Calculated properties

Q: What does HSE06+D3 give for C5H5Cl3Zr (space group P2_1/m, monoclinic) (at 1.5 GPa)?
A: The calculated min. direct gap is 4.611 eV and the orientationally averaged effective hole mass (harmonic average) is 2.672 m_e.

Q: What does CAM-B3LYP give for C2H4FNS (space group P-1, triclinic) (at 1 GPa)?
A: The calculated min. direct gap is 7.313 eV.

Task: estimate the DD-RSH-CAM result for F6HgPt (space group R-3, rhombohedral) (+1.6% uniaxial strain along [0001], other dimensions held).
Answer: calculated min. direct gap 6.046 eV

Q: What does DFT-LDA give for BLiSe2 (space group I-42d, tetragonal) (-1.5% uniaxial strain along [001])?
A: The calculated min. direct gap is 1.637 eV.

Q: What does HSE give for Ag3SbO4 (space group C2/c) (on the lattice of Ag3AsO4)?
A: The calculated min. direct gap is 1.046 eV.

Task: estimate the r2SCAN-L result for monoclinic indium digermanate (+3% shear strain between [001] and [010]).
Answer: calculated min. direct gap 2.223 eV
As measured, unstrained In2Ge2O7 (C2/m) has a band gap of 4.43 eV.

Task: estimate the HSE result for scheelite-type potassium tetraoxotechnetate(VII) (+1.6% biaxial strain in the (001) plane).
Answer: calculated min. direct gap 4.798 eV

Task: estimate the M11 result for C8H10N2O6 (space group P1, triclinic) (+2.4% uniaxial strain along [100], other dimensions held).
Answer: calculated min. direct gap 9.990 eV

Task: estimate the BLYP result for CSi13 (space group Imm2, orthorhombic) (remark: doubtful: the gap is so narrow that the bands may be crossed or inverted).
Answer: calculated min. direct gap 0.115 eV

Q: What does TASK give for RbLiMoO4 (lithium rubidium molybdate) (space group P31c, trigonal) (+1% biaxial strain in the (0001) plane, other dimensions held)?
A: The calculated min. direct gap is 5.630 eV.

Task: estimate the HSE result for ordered NaGaAs0.75P0.25 (space group P1, triclinic).
Answer: calculated min. direct gap 1.101 eV

Q: What does GGA-PBEsol give for CsMgZn3As3 (space group Pmm2)?
A: The calculated min. direct gap is 0.199 eV.

Task: estimate the HSE result for AgBiCa (space group P6_3mc, hexagonal) (at 2 GPa).
Answer: calculated min. direct gap 0.266 eV

Q: What does PBE0 give for Mg2CuInS4 (space group I-42m)?
A: The calculated min. direct gap is 3.163 eV.

Q: What does SCAN give for As2CdLaLi (space group P3m1, trigonal) (-0.75% biaxial strain in the (0001) plane)?
A: The calculated min. direct gap is 1.293 eV.

Task: estimate the HSE result for GePbSe4Sr (space group Ama2, orthorhombic) (+3.6% shear strain between [100] and [010]).
Answer: calculated min. direct gap 2.340 eV and median optical excitation energy 5.040 eV

Q: What does HSE give for As2Ba2Ca (space group Cmc2_1, orthorhombic)?
A: The calculated min. direct gap is 1.630 eV.

Q: What does HSE give for Ga2Se2Te (space group I4_1md, tetragonal) (+0.75% biaxial strain in the (001) plane)?
A: The calculated min. direct gap is 2.668 eV, the orientationally averaged effective hole mass (harmonic average) is 0.512 m_e, the E_strain is 0.480 meV/atom and the mean in-plane stress (negative in compression) is 0.459 GPa.

Q: What does DFT-LDA give for C18H14O2Se2 (space group P-1, triclinic)?
A: The calculated min. direct gap is 0.982 eV.

Task: estimate the HSEsol result for LiCdInSe3 (space group Cm) (+3% biaxial strain in the (010) plane, other dimensions held).
Answer: calculated min. direct gap 1.745 eV and orientationally averaged effective hole mass (harmonic average) 0.465 m_e

Task: estimate the HSE result for Cd4HgTe6Zn (space group P3m1, trigonal) (remark: doubtful: differences from other cells or methods may come from unequal k-meshes, smearings or other settings).
Answer: calculated min. direct gap 1.221 eV

Q: What does HSE give for Ca3SiO (space group Imma) (-2% uniaxial strain along [100])?
A: The calculated min. direct gap is 0.554 eV, the E_strain is 3.580 meV/atom and the uniaxial stress (+ tensile, − compressive) is -2.675 GPa.
Experimentally, unstrained Ca3SiO (Imma) has a band gap of 0.87 eV (powder, diffuse reflectance).

Task: estimate the rVV10 result for perfluoronaphthalene (C10F8) (at 1 GPa).
Answer: calculated min. direct gap 2.887 eV

Q: What does PBEsol+D3 give for CS14 (space group R-3m, rhombohedral) (at 1 GPa)?
A: The calculated min. direct gap is 2.189 eV.

Q: What does PBEsol+U give for YVS4 (space group I41/a)?
A: The calculated min. direct gap is 0.702 eV.

Task: estimate the evGW@r2SCAN result for B3InN2P2 (space group Pmm2, orthorhombic) (+3% biaxial strain in the (010) plane, other dimensions held).
Answer: calculated min. direct gap 0.799 eV and median optical excitation energy 2.716 eV

Task: estimate the HSE06+D3(BJ) result for C4F12O5Sb2 (space group C2/c, monoclinic) (at 3 GPa).
Answer: calculated min. direct gap 6.243 eV

Task: estimate the rVV10 result for C14H6Mn2O6 (space group P-1, triclinic) (at 6 GPa).
Answer: calculated min. direct gap 2.301 eV

Task: estimate the HSE result for C40 chromium disilicide (+0.5% uniaxial strain along [0001]).
Answer: calculated min. direct gap 1.483 eV
Measurements on unstrained CrSi2 (P6222) find a smallest direct gap of 0.67 eV (optical absorption).

Task: estimate the WC result for BeBiNa (space group P4/nmm, tetragonal).
Answer: calculated min. direct gap 0.390 eV

Task: estimate the HSE result for ordered Mg0.25Cd0.75S0.75Se0.25 (space group Pmmm, orthorhombic) (-0.75% biaxial strain in the (100) plane).
Answer: calculated min. direct gap 1.004 eV, E_strain 1.234 meV/atom and mean in-plane stress (negative in compression) -1.076 GPa

Q: What does vdW-DF-C09 give for As3N5 (space group C2/c, monoclinic)?
A: The calculated min. direct gap is 1.836 eV.